{"compound": "Al4AsSb3", "space_group": "I-42m", "method": "PET-OMat-S (machine-learned potential)", "remark": "without LO-TO splitting", "highest zone-center phonon frequency [cm⁻¹]": 340}
{"compound": "Cu6MgGe", "space_group": "P4/mmm", "method": "HISS", "remark": "doubtful: it relaxed to a cell whose proportions differ from the given one's by over 8%; without LO-TO splitting", "highest zone-center phonon frequency [cm⁻¹]": 287}
{"compound": "tetragonal Ni₃PdGe₂", "space_group": "P4mm, no. 99", "method": "PET-OMat-S (machine-learned potential)", "remark": "without LO-TO splitting", "highest zone-center phonon frequency [cm⁻¹]": 296}
{"compound": "rhombohedral ZnRu₄Mn₃", "space_group": "R-3m, no. 166", "method": "PET-OMat-S (machine-learned potential)", "remark": "without LO-TO splitting", "highest zone-center phonon frequency [cm⁻¹]": 244}
{"compound": "monoclinic yttrium arsenate", "space_group": "P2₁/c, no. 14", "method": "SevenNet-l3i5 (machine-learned potential)", "remark": "without LO-TO splitting", "highest zone-center phonon frequency [cm⁻¹]": 765, "experiment": "YAsO4 (I41/amd): highest zone-centre phonon = 888 cm⁻¹ (powder, Raman)"}
{"compound": "tetragonal Pd₅YS", "space_group": "P4/mmm, no. 123", "method": "MACE-MPA-0 (machine-learned potential)", "remark": "without LO-TO splitting", "highest zone-center phonon frequency [cm⁻¹]": 210}
{"compound": "rhombohedral CoMnF₆", "space_group": "R-3, no. 148", "method": "r²SCAN", "remark": "not the ground state; without LO-TO splitting", "highest zone-center phonon frequency [cm⁻¹]": 580}
{"compound": "rhombohedral CuRbF₆", "space_group": "R-3, no. 148", "method": "PET-MAD-S 1.6 (machine-learned potential)", "remark": "without LO-TO splitting", "highest zone-center phonon frequency [cm⁻¹]": 672}
{"compound": "cubic TaZrSr₂O₆", "space_group": "Fm-3m, no. 225", "method": "HSE06", "remark": "without LO-TO splitting", "highest zone-center phonon frequency [cm⁻¹]": 827}
{"compound": "orthorhombic Co₂FeZr₂", "space_group": "Immm, no. 71", "method": "SevenNet-l3i5 (machine-learned potential)", "remark": "without LO-TO splitting", "highest zone-center phonon frequency [cm⁻¹]": 273}
{"compound": "Sr2TiPtO6", "space_group": "I4/m", "method": "PBEsol", "remark": "without LO-TO splitting", "highest zone-center phonon frequency [cm⁻¹]": 797}
{"compound": "monoclinic Bi₂CdO₄", "space_group": "C2/m, no. 12", "method": "PBEsol", "remark": "without LO-TO splitting", "highest zone-center phonon frequency [cm⁻¹]": 498}
{"compound": "orthorhombic ZrLu₃As₄", "space_group": "Cmmm, no. 65", "method": "r²SCAN", "remark": "without LO-TO splitting", "highest zone-center phonon frequency [cm⁻¹]": 214}
{"compound": "rhombohedral In₇P₅Sb₂", "space_group": "R3m, no. 160", "method": "SevenNet-0 (machine-learned potential)", "remark": "without LO-TO splitting", "highest zone-center phonon frequency [cm⁻¹]": 311}
{"compound": "Na2TlScCl6", "space_group": "P4/mmm", "method": "PET-OMAD-S (machine-learned potential)", "remark": "without LO-TO splitting", "highest zone-center phonon frequency [cm⁻¹]": 359}
{"compound": "rhombohedral Mn₆Te₅S", "space_group": "R32, no. 155", "method": "PBEsol", "remark": "not the ground state; without LO-TO splitting", "highest zone-center phonon frequency [cm⁻¹]": 233}